Calculated properties

1. rhombohedral Al<sub>4</sub>C<sub>3</sub>: PET-MAD-S 1.6 (machine-learned potential) mean atomic volume 11.5 Å³ per atom; vs experimental value: volume 11.42 Å³/atom (diffraction)
2. NbBiO<sub>4</sub> (Pnna, no. 52), sheared by +1.5% between the [100] and [010] axes: DFT (PBEsol) average nearest-neighbor distance 1.949 Å, minimum first-shell coordination distance d<sub>min</sub> of Bi 2.146 Å, largest Bi–ligand distance in the first coordination shell 2.318 Å
3. ordered Cd<sub>0.2</sub>Mg<sub>0.8</sub>S<sub>0.2</sub>Se<sub>0.8</sub> (Imm2, no. 44): PBEsol+U mean atomic volume 25.8 Å³ per atom
4. SnBaNa<sub>2</sub>O<sub>4</sub> (P-6m2, no. 187): DFT (PBE) DOS near E<sub>F</sub> (about ±0.2 eV) 0.100 states/eV per atom
5. lithium aluminum selenide (LiAlSe₂) (R3̄m): PET-OMat-S (machine-learned potential) Hill-averaged shear modulus G<sub>H</sub> 28.79 GPa, isotropic Young's modulus in the Voigt–Reuss–Hill (VRH) scheme 71.92 GPa, elastic constant C<sub>11</sub> 118.6 GPa, elastic constant C<sub>12</sub> 34.27 GPa, elastic constant C<sub>13</sub> 18.20 GPa, elastic constant C<sub>33</sub> 70.42 GPa
6. RbKCoF4 (P-1): PBE+U calculated band gap on the k-point mesh, which may exceed the true gap (0 if below 0.1 eV) 3.27 eV
7. ordered Si<sub>2.5</sub>Ge<sub>1.5</sub>C (I-4m2, no. 119): DFT (r2SCAN) DOS near E<sub>F</sub> (about ±0.2 eV) 0.098 states/eV per atom
8. spinel Cr<sub>2</sub>ZnS<sub>4</sub> (Fd-3m, no. 227): DFT (PBEsol) maximum local spin moment 2.719 μ_B